Simulation summary

NbWC2 [P-6m2] / GGA-PBE / mean atomic volume: 11.0 Å3/atom
Cs2Te [Fm-3m] / optB86b-vdW / magnetization M: 0.00 μB per atom
WCoB [Pnma] / r²SCAN+rVV10 / mean atomic volume: 10.0 Å3/atom [experimental value: volume 10.20 Å³/atom (diffraction)]
CaLuAgTe3 [R3m] / r²SCAN / ΔE vs. competing phases: 35 meV per atom
SrTi(PO4)2 [C2/m] / r²SCAN / magnetization M: 0.00 μB per atom
Lu2SbSe3I3 [Cm] / rev-vdW-DF2 / magnetization M: 0.00 μB per atom
K3Co4F13 [I4/mmm] / r²SCAN / mean atomic volume: 12.7 Å3/atom
TaIr3 [P63/mmc] / GGA-PBE / mean atomic volume: 15.1 Å3/atom [experimental value: TaIr3 (Pm-3m): volume 14.67 Å³/atom (diffraction)]
RbFe2Te3 [Cmcm] / r²SCAN+rVV10 / mean atomic volume: 31.4 Å3/atom
HfOF2 [P21/c] / GGA-PBE / mean atomic volume: 13.6 Å3/atom
SrMgAl [Pnma] / r²SCAN / magnetization M: 0.00 μB per atom
SmZn3N3 [P3m1] / r²SCAN (remark: 4f moments left out) / magnetization M: 0.00 μB per atom
Y2Mn2C3 [C2/m] / r²SCAN / ρ: 5.74 g/cm³ / ΔE vs. competing phases: 27 meV per atom / cohesive energy (E_coh): 5.71 eV atom⁻¹ / electronic DOS g(EF): 0.37 per eV per atom
MnSiF6 [P-31c] / r²SCAN+U / maximum magnetic moment on an individual atom: 4.31 Bohr magnetons / magnetization: 0.00 T / energy of the lowest non-ferromagnetic order relative to the ferromagnetic state: -1 meV per magnetic atom
Zn2TeCl2 [P212121] / r²SCAN+D4 / formation energy from the elements: -1.04 eV atom⁻¹
Mn3O4(OH)2 [C2/m] / r²SCAN+U+rVV10 / formation energy from the elements: -1.72 eV atom⁻¹